At the r²SCAN level, a (100) slab of lautite (CuAsS) (slab thickness = 22.3 Å) shows a CBM depth below vacuum of 4.22 eV.
At the PBE+D3(BJ) level, a neutral vacancy on the Ti sublattice (VTi) in 1T-TiS₂ (27-atom simulation cell, +1.5% equibiaxial strain parallel to (0001)) (remark: doubtful: the cell, or its vacuum, may be too small for this result) shows a mean radial shift ⟨Δr⟩ of the defect's first neighbours (negative if inward) of 0.053 Å and a largest displacement of a host atom of 0.602 Å.
According to LAK, HfPtSi (space group Pnma) (remark: doubtful: it includes the strain energy of another functional's geometry) has an E_f of -1.11 eV atom⁻¹.
In experiments on C (P63/mmc), the work function is 4.8 eV (film, 7 layers, Kelvin probe force microscopy in ultra-high vacuum). According to HSE03, a 2D slab of graphite (C) (space group P6₃/mmc) (N = 2 layers) (remark: doubtful) has a WF of 4.33 eV.